Q: What does r2SCAN give for SnTi₃ [Pm-3n]?
A: The volume is 17.9 Å³ per atom.

Task: estimate the r2SCAN result for LuNNiSi [P4/nmm].
Answer: energy of formation -1.20 eV per atom

Task: estimate the Stillinger-Weber (force field) result for CdHg3Zn2S6 [P3m1].
Answer: bulk modulus 80 GPa

Q: What does SOGGA give for ZrSi2-type HfSi₂?
A: The volume is 15.7 Å³ per atom.
Measurements on it find a volume of 16.23 Å³/atom (diffraction).

Q: What does r2SCAN give for AsGaInP [I2₁2₁2₁]?
A: The lowest optical phonon at the zone centre (negative if imaginary) is 72.17 cm⁻¹, the mean lattice thermal conductivity at 300 K is 21.46 W/(m K) and the mean lattice thermal conductivity at 300 K with a single isotope of each element is 21.59 W/(m K).

Task: estimate the r2SCAN result for InScSe₃ [P2₁/m].
Answer: energy of formation -1.32 eV per atom

Q: What does vdW-DF-cx give for NSn₂Zn [P6₃/mmc] (remark: doubtful)?
A: The density of states within about 0.2 eV of the Fermi level is 0.389 states/eV per atom.

Task: estimate the PBEsol result for CNTi₂ [I4₁/amd].
Answer: volume 9.6 Å³ per atom